crystal & symmetry & system & functional & remark & result & expt. \\
\hline
Co$_2$IrPd & P2$_1$/m & - & PBEsol & without LO-TO splitting & top zone-centre optical mode 271 cm⁻¹ & - \\
Ni$_2$Pd$_4$Cu$_3$In$_3$ & P3m1 & at 6 GPa & AM05 & doubtful: the average over energy may be far from the value at the Fermi level itself, and can even change the other way & density of states N(E) averaged over approximately E$_F$ ± 0.4 eV 0.549 states/eV per atom & - \\
NbZnI$_4$ & C2/m & - & vdW-DF-cx & - & V/N 31 Å3/atom & - \\
Mn$_2$Au$_4$Pd$_3$ & C2/m & on the lattice of Mn2Au4Cu3 & HISS & - & net spin moment 1.0 μ_B/atom & - \\
Mg$_8$Ag$_6$AlSn & I4/mmm & - & r2SCAN & - & V/N 19 Å3/atom & - \\
Pb$_2$HgSeTe$_2$ & Imm2 & - & r2SCAN & - & V/N 31 Å3/atom & - \\
V$_4$Co$_5$Sb$_5$ & I$\bar{4}$ & - & PBEsol & - & theoretical band gap 0.6 eV & - \\
Pd$_2$CuSn & P4/mmm & at 2 GPa & PBEsol & - & theoretical band gap 0.0 eV & - \\
Hf$_{10}$PdPt & C2/m & on the lattice of Ti10PdPt & LDA & - & density of states N(E) averaged over approximately E$_F$ ± 0.4 eV 0.855 states/eV per atom & - \\
SnCd$_4$Se$_4$Te & R3m & on the lattice of SnGe4Se4Te & optPBE-vdW & - & theoretical band gap 0.0 eV & - \\
LaFeAl$_2$O$_6$ & P4/mmm & - & SevenNet-l3i5 (machine-learned potential) & not the ground state; without LO-TO splitting & top zone-centre optical mode 919 cm⁻¹ & - \\
Au$_5$Bi & P2/m & - & HSE12 & doubtful: it relaxed to a cell whose proportions differ from the given one's by over 8% & lowest ω$_{opt}$(Γ) (< 0 if imaginary) 35.92 cm⁻¹ & - \\
FeCo$_4$In$_5$ & P4/mmm & - & PBEsol & - & density of states N(E) averaged over approximately E$_F$ ± 0.2 eV 0.836 states/eV per atom; largest single-site spin moment (m$_{max}$) 2.230 Bohr magnetons & - \\
orthorhombic antiperovskite Ca$_3$SiO & Pnma & at 1.5 GPa & HSE06 & - & a-axis length 6.604 Å; lattice parameter b 9.350 Å; lattice constant c 6.624 Å; theoretical density 2.668 g/cm³; mean distance to the closest neighbouring atom 2.495 Å; distance from silicon to the closest atom in its first coordination shell 3.089 Å & Ca3SiO (Pnma): a = 6.666, b = 9.426, c = 6.676 Å (diffraction, on the paper's own axes) \\
Sr$_2$SnS$_3$ & C2/c & - & SevenNet-l3i5 (machine-learned potential) & - & transverse sound velocity v$_t$ of the polycrystalline aggregate 2.505 km/s; elastic Debye temperature θ$_D$ 276.1 K & - \\
BaTiO3 & Amm2 & - & HSE06 & - & theoretical smallest direct gap 4.189 eV & BaTiO3 (tetragonal, P4mm): smallest direct gap 3.05 eV (single crystal, 298 K, from k^2 extrapolation, optical absorption edge) \\
C$_{48}$H$_{20}$I$_4$ & P$\bar{1}$ & - & PET-MAD-S 1.6+D3(BJ) (machine-learned potential) & - & V/N 12 Å3/atom & - \\
TiPtS$_4$ & P$\bar{3}$m1 & - & rev-vdW-DF2 & - & E$_{form}$ -1.0 eV per atom & - \\
Ca$_2$LaNbO$_6$ & P2$_1$/c & +0.5% uniaxial strain along [001] & r2SCAN & - & theoretical band gap 3.8 eV & - \\
InYAl2N4 & P3m1 & +3% biaxial strain in the (0001) plane & PBEsol & - & out-of-plane strain ε$_⊥$ for the (0001) orientation -2.870 % & - \\
NbPt$_5$Cu$_2$ & I4/mmm & - & PBEsol & - & V/N 14 Å3/atom & - \\
VCoNiSi$_3$ & R3m & +0.75% uniaxial strain along [1-100] & SevenNet-0 (machine-learned potential) & - & energy difference ΔE with respect to the unstrained lattice 0.299 meV atom⁻¹; applied uniaxial stress (σ > 0 for tension) 0.990 GPa & - \\
Mg2AlSbN4 & Pmn21 & - & GLLB-SC & - & theoretical smallest direct gap 3.660 eV & - \\
C2H6Cd & P21/c & - & MS1 & - & theoretical band gap 4.0 eV & - \\
NaBrF$_2$ & R$\bar{3}$m & -1.2% biaxial strain in the (0001) plane & HSE06 & - & theoretical band gap 3.2 eV & - \\
FeWP$_2$ & P$\bar{6}$m2 & - & HSE06 & doubtful: the average over energy may be far from the value at the Fermi level itself, and can even change the other way & density of states N(E) averaged over approximately E$_F$ ± 0.4 eV 0.362 states/eV per atom & - \\
Cd$_2$HgZnS$_4$ & Pm & +3% biaxial strain in the (001) plane & HSE06@PBE & - & theoretical band gap 1.5 eV & - \\
LaTaN$_2$O & P2$_1$/c & - & MACE-MPA-0 (machine-learned potential) & - & E$_{form}$ -2.1 eV per atom & - \\
ScHf$_2$NbO$_8$ & I$\bar{4}$m2 & - & AM05 & - & theoretical smallest direct gap 2.677 eV & - \\
VPt$_4$ & C2/m & - & PBEsol & - & ⟨d$_{NN}$⟩ (Pt site, 12-fold coordination) 2.742 Å & - \\
Sr$_2$CaB$_6$O$_{12}$ & R$\bar{3}$ & - & PBEsol & - & hole effective mass (harmonic mean over directions) 2.600 m0; median photon energy hν for optical transitions 10.90 eV & - \\
ScV2B6 & P63/mmc & - & PBEsol & - & density of states N(E) averaged over approximately E$_F$ ± 0.4 eV 0.300 states/eV per atom; shear modulus (VRH average) 250.9 GPa; Young's modulus (Voigt–Reuss–Hill average) 570.1 GPa; maximum zone-centre vibrational frequency of the computational cell 958.6 cm⁻¹; energy relative to the P6/mmm ordering with 50% unlike pairs -3.481 meV atom⁻¹; ν$_{VRH}$ 0.136 & - \\